- SnPtS2Te2 (P2/m): PBEsol lattice parameter b 3.903 Å, c-axis lattice parameter 6.628 Å, volumetric mass density 7.271 g/cm^3, ⟨d_NN⟩ 2.533 Å, cell angle beta (conventional cell) 95.38 degrees, minimum first-shell distance around S 2.392 Å
- Pd5PtGeSi2 (Amm2): PBE (remark: doubtful) lattice parameter b 11.22 Å
- Sn2OF2 (#12), biaxial ε_∥ = +0.8%, (100) plane: rev-vdW-DF2 lattice parameter b 7.969 Å, c-axis lattice parameter 5.221 Å; vs measured: Sn2OF2 (C2/m): a = 9.296, b = 8.076, c = 5.074 Å (diffraction structure determination, on the paper's own axes)
- boron arsenide (BAs) (#42): rev-vdW-DF2 (remark: doubtful) lattice parameter b 7.653 Å
- InAu7O4 (#12): PBE lattice parameter b 6.605 Å, c-axis lattice parameter 9.967 Å, volumetric mass density 11.03 g/cm^3, cell angle beta (conventional cell) 100.1 degrees
- Li2Ga (#63): r²SCAN (remark: doubtful) lattice parameter b 9.337 Å, ⟨d_NN⟩ 2.624 Å, minimum first-shell distance around Li 2.637 Å; vs measured: a = 4.562, b = 9.542, c = 4.364 Å (X-ray diffraction, on the paper's own axes)
- β-manganese pyrovanadate, biaxial ε_∥ = +1%, (100) plane: r²SCAN lattice parameter b 8.808 Å, c-axis lattice parameter 5.060 Å, volumetric mass density 3.901 g/cm^3, ⟨d_NN⟩ 1.799 Å, minimum first-shell distance around Mn 2.061 Å, (100) out-of-plane strain -1.091 %; vs measured: Mn2V2O7 (C2/m): a = 6.71, b = 8.726, c = 4.97 Å (on the paper's own axes); unstrained Mn2V2O7 (thortveitite type, C2/m): density 3.79 g/cm³ (pycnometry)
- germanium monosulfide (GeS), isolated sheet: PBEsol (remark: doubtful) lattice parameter b 4.025 Å
- TlGaTi2S6 (#25), biaxial ε_∥ = -0.8%, (001) plane: PBEsol (remark: doubtful) lattice parameter b 9.341 Å, c-axis lattice parameter 5.214 Å, ⟨d_NN⟩ 2.325 Å, minimum first-shell distance around Ti 2.123 Å, longest Ti bond length in the first coordination shell 2.572 Å
- TaNbO5 (#6): LDA (remark: doubtful) lattice parameter b 3.835 Å, ⟨d_NN⟩ 1.913 Å
- SnSiO4 (#9): PBE (remark: doubtful) lattice parameter b 9.990 Å, c-axis lattice parameter 9.766 Å
- Li4HfCO6 (#5), 16 GPa: r²SCAN lattice parameter b 5.371 Å, c-axis lattice parameter 5.334 Å, volumetric mass density 4.869 g/cm^3, ⟨d_NN⟩ 1.636 Å, average Hf-site bond length (3 nearest neighbors) 1.912 Å
- Ge2OF2 (#12), biaxial ε_∥ = -1.5%, (001) plane: r2SCAN+rVV10 (remark: doubtful: two programs disagree under rev-vdW-DF2) lattice parameter b 7.556 Å, ⟨d_NN⟩ 1.914 Å, longest Ge bond length in the first coordination shell 1.931 Å
- LiPdCu (Imma): PBE (remark: doubtful) lattice parameter b 5.364 Å
- Pb2HfTiO6 (#38): PBE (remark: doubtful) lattice parameter b 8.043 Å, average Hf-site bond length (5 nearest neighbors) 2.053 Å
- CaSO4 (Pmn21): PBE (remark: doubtful) lattice parameter b 4.926 Å, c-axis lattice parameter 4.910 Å